Computed values

tetragonal Mn5Cu3 in I4/mmm was studied in DFT (PBEsol) (remark: not the ground state; doubtful), where its mean density of states in a window of roughly ±0.2 eV centred on E_F equals 1.082 states/eV per atom, its degree of spin polarisation around E_F equals 14.00 % and its maximum spin magnetic moment on a single atom equals 2.293 μ_B.

rocksalt ZrN was studied in LAK, where its mean density of states in a window of roughly ±0.2 eV centred on E_F equals 0.337 states/eV per atom and its Fermi velocity averaged over the Fermi surface equals 10.15 10⁵ m/s.

Within DFT (PBE), tetragonal Pb2Cd2Se2TeS in P4/mmm is found to have a mean density of states in a window of roughly ±0.2 eV centred on E_F of 0.185 states/eV per atom.

trigonal Ti2S2SeTe in P3m1 was studied in rev-vdW-DF2, where its mean density of states in a window of roughly ±0.2 eV centred on E_F equals 0.503 states/eV per atom.

Within DFT (PBEsol), tetragonal Mn2CoNi in P4/mmm is found to have a mean density of states in a window of roughly ±0.2 eV centred on E_F of 0.861 states/eV per atom, a degree of spin polarisation around E_F of 40.52 % and a maximum spin magnetic moment on a single atom of 3.174 μ_B.

Measurements on Ni (Fm-3m) find a shear modulus of 77 GPa, a Young's modulus of 207 GPa (bulk) and a C11 of 250 GPa (298 K). Ni was studied in DFT (PBEsol), where its mean density of states in a window of roughly ±0.2 eV centred on E_F equals 1.644 states/eV per atom, its Fermi velocity averaged over the Fermi surface equals 2.882 10⁵ m/s, its degree of spin polarisation around E_F equals -79.76 %, its Voigt–Reuss–Hill shear modulus equals 107.2 GPa, its Hill-averaged Young's modulus equals 277.9 GPa and its C11 equals 314.4 GPa.

monoclinic PdNiGeSi in P2_1/m (biaxially strained by +4.5% in the (001) plane) was studied in DFT (r2SCAN), where its mean density of states in a window of roughly ±0.2 eV centred on E_F equals 0.317 states/eV per atom.

Within DFT (PBEsol), rhombohedral Hg4Sb in R-3m is found to have a mean density of states in a window of roughly ±0.2 eV centred on E_F of 0.370 states/eV per atom.

cubic Ga4Sb3Bi in P-43m (biaxially strained by +1.6% in the (001) plane) was studied in DFT (LDA), where its mean density of states in a window of roughly ±0.2 eV centred on E_F equals 0.030 states/eV per atom.

Within DFT (r2SCAN), orthorhombic PdNi3 in Cmmm is found to have a mean density of states in a window of roughly ±0.2 eV centred on E_F of 0.897 states/eV per atom, a degree of spin polarisation around E_F of -68.38 % and a maximum spin magnetic moment on a single atom of 0.910 μ_B.

In the lab, PdTe2 (P-3m1) shows a plasma energy of 4.5 eV (in the basal plane, 10 K, infrared reflectivity) and a plasma energy of 4.5 eV (roughly, in the basal plane, at a low temperature, from the optical conductivity's spectral weight, on a single crystal). CdI2-type PdTe2 was studied in vdW-DF-cx, where its mean density of states in a window of roughly ±0.2 eV centred on E_F equals 0.521 states/eV per atom, its direction-averaged ω_p equals 5.705 eV, its ħω_p,ab equals 5.847 eV, its intraband plasma frequency ω_p (E ∥ c) equals 5.410 eV, its mean ρ_0 × λ over crystal directions equals 12.70 10⁻¹⁶ Ω m² and its ab-plane ρ × λ equals 12.38 10⁻¹⁶ Ω m².

Within DFT (LDA), orthorhombic PdAg5Sn2 in Pmm2 is found to have a mean density of states in a window of roughly ±0.2 eV centred on E_F of 0.291 states/eV per atom.

rhombohedral Ti2CN in R-3m (biaxially strained by +0.75% in the (0001) plane) was studied in DFT (LDA), where its mean density of states in a window of roughly ±0.2 eV centred on E_F equals 0.317 states/eV per atom, its Fermi velocity averaged over the Fermi surface equals 6.129 10⁵ m/s, its E(ε) − E(0) equals 2.028 meV/atom and its mean in-plane stress (negative in compression) equals 4.768 GPa.

BiSb in Fm-3m was studied in DFT (PBE) (remark: doubtful), where its mean density of states in a window of roughly ±0.2 eV centred on E_F equals 0.168 states/eV per atom and its Fermi velocity averaged over the Fermi surface equals 6.648 10⁵ m/s.

Within DFT (LDA), cubic PtPdSi in F-43m (ε_[001] = +3%, uniaxial) (remark: doubtful) is found to have a mean density of states in a window of roughly ±0.2 eV centred on E_F of 0.330 states/eV per atom, a Fermi velocity averaged over the Fermi surface of 8.270 10⁵ m/s and an E(ε) − E(0) of -4.011 meV/atom.

trigonal NbMoS3Se in P3m1 was studied in DFT (PBE), where its mean density of states in a window of roughly ±0.2 eV centred on E_F equals 0.451 states/eV per atom.